V2CoSe4 (space group C2/m, #12) was studied in rev-vdW-DF2, where its N(E) within ~0.2 eV of EF equals 0.755 states/eV per atom.

Within PBEsol, ordered Hf0.75Ti0.25N (space group Pm-3m, #221) (at the lattice parameters of Hf3ZrN4) is found to have a N(E) within ~0.2 eV of EF of 0.390 states/eV per atom.

When Co (cubic close-packed (fcc), nanocrystalline, Fm-3m) is measured, the ordered moment is 1.8 μB (film, 21.6 nm, for Co, 300 K, SQUID magnetometry). fcc Co was studied in PBE, where its N(E) within ~0.2 eV of EF equals 1.127 states/eV per atom, its average band velocity magnitude at EF equals 3.788 10⁵ m/s, its spin polarization around the Fermi energy equals -73.44 % and its largest on-site spin moment equals 1.659 μ_B.

Ga (space group Cmce) (-0.5% biaxial strain in the (100) plane) was studied in PBEsol, where its N(E) within ~0.2 eV of EF equals 0.225 states/eV per atom and its average band velocity magnitude at EF equals 7.914 10⁵ m/s.

Within TPSS, HgRbCl3 (space group Pm-3m, #221) (at the lattice parameters of KHgCl3) is found to have a N(E) within ~0.2 eV of EF of 0.060 states/eV per atom.

ordered Hf0.4Ti0.6N (space group Immm, #71) (+1.6% isotropic strain within the (001) plane) was studied in r²SCAN, where its N(E) within ~0.2 eV of EF equals 0.394 states/eV per atom and its mean biaxial stress (tension positive) equals 8.430 GPa.

Au2In (space group Amm2) was studied in PBE, where its N(E) within ~0.2 eV of EF equals 0.269 states/eV per atom.

Within LDA, Pb3SnGe4 (space group Pmm2, #25) is found to have a N(E) within ~0.2 eV of EF of 0.142 states/eV per atom.